Calculated properties

| formula | symmetry | case | theory | remark | cell volume per atom [Å3/atom] | experiment |
|---|---|---|---|---|---|---|
| TiOCl | Pmmn, no. 59 | - | LDA | - | 15 | volume 17.06 Å³/atom (diffraction) |
| SrCaNCl | R3m | +3.6% biaxial strain in the (0001) plane | GGA-PBE | - | 22 | - |
| RuIr | P-6m2, no. 187 | -1% biaxial strain in the (0001) plane | GGA-PBEsol | - | 13 | - |
| ordered Si0.5Ge0.25Sn0.25 | R3m, no. 160 | -2.4% biaxial strain in the (0001) plane | MACE-MPA-0 (machine-learned potential) | - | 24 | - |
| Bi2RuFeO6 | R3, no. 146 | -2.4% biaxial strain in the (0001) plane | MACE-MPA-0 (machine-learned potential) | not the ground state | 13 | - |
| BaSrPt2O6 | P-6m2 | - | GGA-PBEsol | - | 14 | - |
| tetragonal Sr2MgWO6 | - | - | PET-OMat-S (machine-learned potential) | - | 13 | - |
| IrCoNiSi6 | P3m1, no. 156 | at 4.5 GPa | GGA-PBEsol | - | 13 | - |
| Ge2Si | Pmn21, no. 31 | - | Tersoff (force field) | - | 22 | - |
| ordered W0.5Mo0.5N | P-3m1, no. 164 | +0.8% biaxial strain in the (10-10) plane | MACE-MPA-0 (machine-learned potential) | - | 10 | - |
| hcp Pd | - | - | GGA-PBE | - | 15 | Pd (Fm-3m): volume 14.71 Å³/atom (diffraction) |
| Zn3S2Se | P2/m, no. 10 | - | PET-OMat-S (machine-learned potential) | - | 19 | - |
| ordered VS0.5Se1.5 | P3m1, no. 156 | - | PBE+D3(BJ) | - | 18 | - |
| Heusler LiAg2In | Fm-3m | +1% uniaxial strain along [111] | r²SCAN | - | 18 | unstrained LiAg2In (Fm-3m): volume 17.72 Å³/atom (diffraction) |
| Al3B5N8 | Cm, no. 8 | -1% uniaxial strain along [100] | PET-OMat-S (machine-learned potential) | - | 8 | - |
| TaNb2N3 | Amm2 | -1% uniaxial strain along [100] | GGA-PBE | - | 11 | - |
| CuIn5O8 | F-43m | +0.5% uniaxial strain along [001] | GGA-PBE | - | 14 | - |
| Pb2ZrSnO6 | P4/mmm, no. 123 | - | GGA-PBEsol | - | 14 | - |
| RhAl3 | P4/mmm | - | RPBE+SOC | - | 16 | - |
| AuInTe2 | I4/mcm | - | PET-MAD-S 1.6 (machine-learned potential) | doubtful: it relaxed to a cell whose proportions differ from the given one's by over 8% | 27 | - |
| ordered Sr0.5Ca0.5MnO3 | P4/mmm, no. 123 | - | GGA-PBEsol | not the ground state | 11 | - |
| ZrNb5 | P2/m, no. 10 | - | ADP (force field) | - | 19 | - |
| HfVO4 | Cm, no. 8 | - | PET-OMat-S (machine-learned potential) | - | 14 | - |
| ordered ZnS0.5Te0.5 | P3m1, no. 156 | P3m1 order with 25% unlike pairs | LDA | - | 23 | - |
| WGe2 | I4/mmm, no. 139 | +0.75% uniaxial strain along [001] | GGA-PBEsol | - | 15 | - |
| wurtzite AlN | P63mc | - | PBE+D3(BJ) | - | 10 | volume 10.43 Å³/atom (diffraction) |
| MgPbS2 | R3m, no. 160 | - | GGA-PBE | - | 29 | - |
| NbW2Ge3Si3 | I4mm, no. 107 | - | optB88-vdW | - | 15 | - |
| Se2S | C2, no. 5 | -1% biaxial strain in the (001) plane | LDA | - | 22 | - |
| monoclinic ZrO2 | - | - | PET-MAD-S 1.6 (machine-learned potential) | - | 12 | volume 11.73 Å³/atom (298 K, diffraction) |
| ordered Mn3In0.5Ga0.5N | P4/mmm, no. 123 | - | MACE-MPA-0 (machine-learned potential) | - | 12 | - |
| ordered In0.75Al0.25As | Cm, no. 8 | - | PET-MAD-S 1.6+D3(BJ) (machine-learned potential) | - | 27 | - |